First-principles data

GaAuS₃ (space group Cc) | DFT-PBEsol | volume: 20 Å³ per atom
Gd₂SrSe₄ (space group I4̄2d) | PBE+U | volume: 26 Å³ per atom
ZrCu (space group Cmcm) | EAM (force field) (remark: doubtful: it relaxed to a cell whose proportions differ from the given one's by over 8%) | volume: 18 Å³ per atom
TaGe₂ (space group I4/mmm), at 3 GPa | PW91 | volume: 16 Å³ per atom [experiment: TaGe2 (P6222) at ambient pressure: volume 15.79 Å³/atom (diffraction)]
CrTiHfN3 (space group I4mm) | DFT-PBE | volume: 10 Å³ per atom
B2 TlMg, +0.75% biaxial strain in the (001) plane | PET-MAD-S 1.6 (machine-learned potential) | volume: 24 Å³ per atom [experiment: unstrained TlMg (Pm-3m): volume 23.88 Å³/atom (diffraction)]
Sr3ZrSn2O9 (space group Cmmm) | DFT-PBEsol | volume: 14 Å³ per atom
1T-PtSe₂ (space group P3̄m1), +1% uniaxial strain along [0001] | DFT (LDA) | volume: 19 Å³ per atom [experiment: unstrained PtSe2 (P-3m1): volume 20.18 Å³/atom (diffraction)]